First-principles data

Calculations on double perovskite barium ferromolybdate with HSEsol yield a maximum site-projected spin moment of 3.907 μB. As measured, Ba2FeMoO6 (Fm-3m) has an ordered moment of 4.1 μB (for Fe, give or take 0.1, at 10 K, by neutron diffraction, on a powder).
With AM05, we obtain for TiNiLa₂O₆ (P4/mmm) (remark: doubtful) a maximum site-projected spin moment of 0.044 μB. In experiments on TiNiLa2O6 (P21/c), the ordered moment is 2.05 μB (for Ni, 1.5 K, neutron powder diffraction).
With r2SCAN, we obtain for MnYGe₂O₇ (Cmme) a maximum site-projected spin moment of 3.730 μB.
With PBE+U, we obtain for double perovskite Ba2NiMoO6 (Fm-3m) a maximum site-projected spin moment of 1.800 μB. In the lab, it shows an ordered moment of 2.04 μB (for Ni, by neutron diffraction, on a powder).
With r2SCAN, we obtain for Mo₂NiLiO₈ (C2/c) a maximum site-projected spin moment of 1.830 μB.
Calculations on GeNi4O7 (P63) with r2SCAN yield a maximum site-projected spin moment of 1.640 μB.
With PBE, we obtain for Y3Fe6Al2 (Im-3m) a maximum site-projected spin moment of 1.960 μB.
With PBEsol, we obtain for Nb₂TiHfO₈ (I-42m) (remark: doubtful) a maximum site-projected spin moment of 0.703 μB.
With r2SCAN, we obtain for VHgF₄ (I4₁md) a maximum site-projected spin moment of 1.930 μB.
Calculations on CrLiOS (P3m1) with PBEsol (remark: not the ground state; doubtful) yield a maximum site-projected spin moment of 2.427 μB.
With PBE, we obtain for CsVAs2Te7 (C2) a maximum site-projected spin moment of 1.729 μB.
With PBE, we obtain for Li2MnCd2Si3 (Pn-3m) a maximum site-projected spin moment of 3.830 μB.